PBEsol run on Al2AuSc3, slab cut parallel to the (110) plane, ≈10 Å thick, Al → Zn substitution at the outermost Al sites finished: average nearest-neighbor distance ⟨dNN⟩ = 2.806 angstrom, separation of the outermost nuclei along the surface normal = 7.278 angstrom, distance from a substituent to the closest unsubstituted atom of the slab = 2.781 angstrom
r²SCAN run on Zn3BeTe4 [P-43m] finished: longitudinal wave velocity of the polycrystalline aggregate = 4.064 km/s, polycrystalline transverse sound velocity = 2.292 km/s, Debye temperature ΘD from the average sound velocity = 253.8 K
PET-OMat-S (machine-learned potential) run on WZnN2 [P63/mmc] (remark: without LO-TO splitting) finished: highest Γ-point phonon frequency = 724 cm⁻¹
r²SCAN run on InAl2Cu4BS8 [C2] finished: ΔEf = -0.72 eV per atom
PBEsol+D3(BJ) run on SnSr2S3 [C2/c] (remark: doubtful: it includes the strain energy of another functional's geometry) finished: ΔEf = -1.75 eV per atom
HSE12s run on NbTi4Ge3 [I4/mcm], (101) facet, 11.3 Å slab (remark: doubtful: it includes the strain energy of another functional's geometry) finished: surface energy σ = 1.94 J/m^2
PBEsol run on GaInNSb [Pmn21] finished: ΔEf = 0.07 eV per atom
PBEsol+D3 run on corundum-type In2O3 [R-3c], (11-20) surface, 11.0 Å film finished: electron affinity χ = 5.84 eV [measured: In2O3 (Ia-3): electron affinity 4.45 eV]
HSE06 run on Mg6Ga5N [R-3c], neutral Mg interstitial, 24-atom cell finished: mean density of states in a window of roughly ±0.4 eV centred on EF = 0.267 states/eV per atom
r²SCAN run on TaZrC [P2/m] finished: ρ_calc = 10.17 g cm⁻³, average nearest-neighbor distance ⟨dNN⟩ = 2.207 angstrom, mean Zr–neighbor distance (3 nearest neighbors) = 2.323 angstrom, mean Ta–neighbor distance (3 nearest neighbors) = 2.173 angstrom
HSE06 run on scheelite-type calcium molybdenum oxide [I41/a], (101) facet, 14.2 Å slab finished: calculated band gap = 5.22 eV [measured: bulk CaMoO4 (tetragonal scheelite, I41/a): band gap 3.79 eV (powder, UV-vis diffuse reflectance)]
mBEEF run on BaAl2O4 [P6322] finished: calculated largest energy gap near the Fermi level = 4.889 eV, calculated E_LUMO − E_HOMO = 4.889 eV [measured: BaAl2O4 (P63): optical gap 6.5 eV (roughly, at 10 K, by ultraviolet excitation spectroscopy, on a powder)]
PBEsol run on AgAuBaGe2 [I-4m2] finished: lowest optical phonon frequency at Γ (imaginary shown as negative) = 33.48 cm⁻¹
HISS run on VZnInF6 [P312], (11-20) facet, 8.0 Å slab finished: maximum spin magnetic moment on a single atom = 1.653 Bohr magnetons
r²SCAN run on CaLaS2 [P4/mmm], (110) surface, 11.5 Å film finished: surface energy σ = 0.61 J/m^2
HSE06 run on cadmium(II) selenide (CdSe) [P42/mnm], (100) facet, 11.1 Å slab finished: calculated band gap = 2.05 eV [measured: bulk CdSe (phase not stated): band gap 1.74 eV (direct, approximate)]
r2SCAN+rVV10 run on TiSrSi2O7 [Cmcm], Fe-on-Si substitution (Fe_Si), 1/8 substitution finished: energy of substitution = 6.39 eV
HSE06 run on GaTi2 [Cmcm], (001) facet, 6.8 Å slab finished: calculated band gap = 0.00 eV
r2SCAN+rVV10+SOC run on ZnCuBa4 [P4/mmm], (110) facet, 11.3 Å slab finished: workfunction = 2.45 eV
PBEsol+SOC run on TiAl3-type Pd3V (remark: not the ground state) finished: net magnetization = 0.09 μB/atom
HSE06+D3(BJ) run on 6R-TaSe2 [R3m], Sr substituting for Ta (site 1 of 2), 1 in 8 (remark: doubtful: it includes the strain energy of another functional's geometry) finished: energy of substitution = 1.12 eV
HSE12 run on Rb2LiCdF6 [Fm-3m], Na substituting for Li, 1 in 4 finished: mean density of states in a window of roughly ±0.4 eV centred on EF = 0.388 states/eV per atom
r²SCAN run on LaMg3 [P63/mmc], (0001) facet, 10.5 Å slab finished: surface energy σ = 0.77 J/m^2
HISS+SOC run on Sc3Pt2Al [Immm], (100) surface, 7.1 Å film (remark: doubtful: it includes the strain energy of another functional's geometry) finished: surface energy σ = 1.49 J/m^2
HSE06 run on CdLaCsTe3 [Cmcm], neutral Cd-site vacancy (V_Cd), 36-atom supercell finished: calculated largest energy gap near the Fermi level = 1.687 eV, calculated E_LUMO − E_HOMO = 1.687 eV
PET-OMAD-S (machine-learned potential) run on Ir4PbGe3 [Pm] (remark: doubtful: the cell and its end members may not have kept one structure) finished: alloy formation enthalpy from the Pnma parent compounds IrGe and IrPb = 54.60 meV per atom
PBEsol run on TiCr2O4 [C2/c], neutral Ti on the Cr site (Ti_Cr), 28-atom supercell finished: total spin magnetic moment of the cell = 4.074 Bohr magnetons, maximum spin magnetic moment on a single atom = 2.848 Bohr magnetons
PBEsol run on quaternary Heusler SnCoRhMn [F-43m], (110) facet, 8.6 Å slab finished: workfunction = 4.61 eV
PET-MAD-S 1.6 (machine-learned potential) run on ThFr2I6 [P-3m1] finished: stiffness matrix element C44 = 2.72 GPa, Poisson's ratio νH in the Hill approximation = 0.263, longitudinal wave velocity of the polycrystalline aggregate = 1.453 km/s, polycrystalline transverse sound velocity = 0.824 km/s, Debye temperature ΘD from the average sound velocity = 73.25 K
r²SCAN run on Ga6CoLa [P4/mmm], In-on-Ga substitution (In_Ga) (next to 2 Co and 3 Ga), 1/24 substitution finished: energy of substitution = 0.43 eV
r2SCAN+D3(BJ) run on MoW3S5Te3 [P1], P-on-S substitution (P_S) (site 4 of 5), 1/10 substitution finished: lattice constant a = 3.312 angstrom, b lattice parameter = 5.691 angstrom, unit-cell edge length c = 13.60 angstrom, average distance from the dopant site to its 3 nearest neighbors = 2.425 angstrom, relative variation of the volume per atom = -0.783 %
r²SCAN run on Sn4InAlMn6Zr [P-6m2] finished: mean density of states in a window of roughly ±0.4 eV centred on EF = 0.602 states/eV per atom, DOS spin polarization near EF = -36.02 %, maximum spin magnetic moment on a single atom = 3.684 Bohr magnetons, alloy formation enthalpy from the P-6m2 parent compounds ZrMn6AlSn5 and ZrMn6AlIn5 = -15.11 meV per atom